NaScSe2O6 in Pnma, orthorhombic by DFT-PBE => energy of formation -1.7 eV per atom
chalcopyrite GaCuTe2 by PBE0 => energy of formation -0.4 eV per atom [lab value: formation enthalpy = -168.2 kJ/mol]
full-Heusler SnTiNi2 by OFR2 => energy of formation -0.4 eV per atom [lab value: formation enthalpy = -187 kJ/mol (298 K, direct reaction calorimetry)]
Al2CuO4 spinel by PET-OMATPES (a learned potential that was trained on r2SCAN), at its own relaxed structure and not DFT's => energy of formation -2.5 eV per atom [lab value: formation enthalpy = -1824 kJ/mol (powder, DSC of the reaction with CO)]
Magnéli phase Ti4O7 by rVV10 => energy of formation -3.2 eV per atom [lab value: formation enthalpy = -3404.5 kJ/mol (single crystal, 298.15 K, 3rd law equilibria)]
YCl3 in C2/m, monoclinic by PBE0 => energy of formation -2.5 eV per atom [lab value: formation enthalpy = -1000 kJ/mol (298 K, evaluated from experimental literature data)]
MgCr2O4 in Fd-3m by DFT-PBEsol => energy of formation -2.2 eV per atom [lab value: formation enthalpy = -1778 kJ/mol (298 K, Kubaschewski's thermochemical tables)]
β-AlK3F6 in I4/m, tetragonal by RPBE => energy of formation -3.1 eV per atom [lab value: AlK3F6 (I41/a): formation enthalpy = -3358.1 kJ/mol]
AlB2-type UB2 by r2SCAN-L => energy of formation -0.6 eV per atom [lab value: formation enthalpy = -164.5 kJ/mol (298 K)]
Ni2TmB2C in I4/mmm, tetragonal by BLYP => energy of formation -0.5 eV per atom
InBr in Cmcm, orthorhombic by DFT-HSE06 => energy of formation -0.7 eV per atom [lab value: formation enthalpy = -41.9 kcal/mol, or -0.908 eV/atom (298 K)]
CdBiO2Cl in P21/m, monoclinic by DFT-r2SCAN => energy of formation -1.4 eV per atom
monoclinic Al13Fe4 by r2SCANh => energy of formation -0.1 eV per atom
Bi2Mg2Ca in P-3m1, trigonal by revTPSS => energy of formation -0.6 eV per atom
CsCl-type AlIr by optB88-vdW => energy of formation -1.0 eV per atom [lab value: formation enthalpy = -185.5 kJ/mol (powder, direct synthesis calorimetry)]
stannite Cu2ZnGeSe4 in I-42m by revPBE+D3 => energy of formation -0.3 eV per atom